Task: estimate the RPBE result for ordered CaZr0.5Ti0.5O3 (space group P4/mmm, tetragonal) (external pressure of 3 GPa).
Answer: calculated bandgap 1.76 eV

Q: What does HSE06@PBE give for ordered ZrSi0.5Ge0.5O4 (space group I-4, tetragonal)?
A: The calculated bandgap is 6.20 eV.

Task: estimate the PW91 result for ordered Cd0.5Hg0.5S0.5Te0.5 (space group R3m, rhombohedral).
Answer: calculated bandgap 0.00 eV

When unstrained CsI (phase not stated) is measured, the band gap is 6.2 eV (Tl-activated, approximate).
Task: estimate the GW (G₀W₀@PBEsol) result for CsI (space group Pm-3m) (on the lattice of TlI).
Answer: calculated bandgap 5.53 eV

Q: What does PBE give for Al2RhRu (space group P4/mmm, tetragonal) (under uniaxial strain of +2% in the [110] direction, other dimensions fixed)?
A: The calculated bandgap is 0.00 eV.

In the lab, unstrained CaSe (NaCl structure, Fm-3m) shows a band gap of 3.85 eV (2 K, indirect, X-Gamma).
Q: What does r2SCAN give for CaSe (space group Fm-3m) (on the lattice of PbSe)?
A: The calculated bandgap is 2.75 eV.

Experiment gives unstrained In0.5Ga0.5P (CuPt-ordered, R3m) a band gap of 1.85 eV (298 K, ordered alloy, smallest gap observed).
Q: What does GW (G₀W₀@PBE) give for CuPt-ordered In0.5Ga0.5P (+1.5% biaxial strain parallel to (0001))?
A: The calculated bandgap is 1.04 eV.

Q: What does HSE06 give for Cs2TiF6 (space group P-3m1) (+2.4% uniaxial strain along [1-100])?
A: The calculated bandgap is 7.11 eV.

In experiments on In0.25Ga0.75N (alloy, wurtzite, P63mc), the band gap is 2.71 eV (film, spectroscopic ellipsometry).
Task: estimate the HSE06@PBE result for ordered In0.25Ga0.75N (space group Cm, monoclinic) ((100) biaxial strain, ε_∥ = +1%, ε_⊥ = 0).
Answer: calculated bandgap 1.84 eV

Q: What does r2SCAN give for H3Cu2O3Cl (space group R-3m, rhombohedral) (+1.6% biaxial strain parallel to (10-10))?
A: The calculated bandgap is 0.00 eV.

Task: estimate the LDA result for Ni3CoSi2 (space group Pmc21, orthorhombic) (applied [100]–[010] shear of +1.5%).
Answer: calculated bandgap 0.00 eV

Task: estimate the HSE06@PBE result for ordered Ge0.25Si0.75O2 (space group P2/m, monoclinic) (at the lattice parameters of ZrSi3O8).
Answer: calculated bandgap 4.26 eV

Q: What does rev-vdW-DF2 give for Ga2MgC2 (space group P-6m2, hexagonal)?
A: The calculated bandgap is 0.00 eV.

Q: What does MS2 give for Cd4S3Se (space group R3m)?
A: The calculated bandgap is 1.00 eV.

Task: estimate the GW (G₀W₀@PBE) result for ordered W0.5Mo0.5S1.5Se0.5 (space group Cm, monoclinic) (applied [001]–[010] shear of +6.75%).
Answer: calculated bandgap 1.36 eV

Q: What does HSE06@PBE give for Ba3CaTa2O9 (space group P63/mmc)?
A: The calculated bandgap is 5.43 eV.

Q: What does PBE give for a freestanding sheet of PtPbSe4 (at the lattice parameters of SnPtSe4) (remark: doubtful: the gap is so narrow that the bands may be crossed or inverted)?
A: The calculated bandgap is 0.03 eV.

Task: estimate the HSE06 result for TiPbO3 (space group P4mm, tetragonal).
Answer: calculated bandgap 2.75 eV

Task: estimate the PBE result for Li3PS4 (space group I-42m, tetragonal).
Answer: calculated bandgap 2.77 eV

As measured, LiI (Fm-3m) has a band gap of 6.0 eV.
Q: What does HSE06 give for cubic LiI?
A: The calculated bandgap is 5.18 eV.

Task: estimate the HSE06@PBE result for Cs2S3 (space group Cmc21).
Answer: calculated bandgap 2.41 eV

Q: What does rev-vdW-DF2 give for VNb2HfC4 (space group R3m, rhombohedral)?
A: The calculated bandgap is 0.00 eV.

Q: What does GW (G₀W₀@PBEsol) give for ordered Na0.75Li0.25Cl (space group P-43m, cubic)?
A: The calculated bandgap is 7.96 eV.

Q: What does LDA give for Ti2ZrPb3O9 (space group P4mm, tetragonal) (under uniaxial strain of +2.4% in the [001] direction, other dimensions fixed)?
A: The calculated bandgap is 1.78 eV.

Task: estimate the HSE06@PBE result for a freestanding sheet of ordered Hf0.5Zr0.5Si0.5Ge0.5Te4 (uniaxial strain ε_xx = +2%, x ∥ shortest lattice vector).
Answer: calculated bandgap 1.36 eV

Q: What does HSE06 give for antiperovskite SnCa3O (space group Pm-3m, cubic)?
A: The calculated bandgap is 0.35 eV.

Q: What does GW (G₀W₀@PBE) give for ordered GeZr0.5Hf0.5O3 (space group P4/mmm, tetragonal)?
A: The calculated bandgap is 1.71 eV.

Q: What does mBJ give for Hf3ZrO8 (space group P1) (+1.5% shear strain between [010] and [001])?
A: The calculated bandgap is 5.18 eV.

Q: What does PBEsol give for ordered AgMg0.5Hg0.5AsS3 (space group P1, triclinic) (uniaxial [100] strain of -0.75%)?
A: The calculated bandgap is 1.23 eV.

In experiments on unstrained SiC (β (cubic, 3C), F-43m), the band gap is 2.3 eV.
Q: What does LDA give for β-SiC (uniaxial [001] strain of -2.4%)?
A: The calculated bandgap is 0.98 eV.

Task: estimate the r2SCAN result for ordered Rb0.5Li0.5NbO3 (space group R3, rhombohedral).
Answer: calculated bandgap 4.40 eV

Q: What does PBE give for CoMnPr (space group Ima2, orthorhombic) (+2.4% biaxial strain parallel to (001))?
A: The calculated bandgap is 0.00 eV.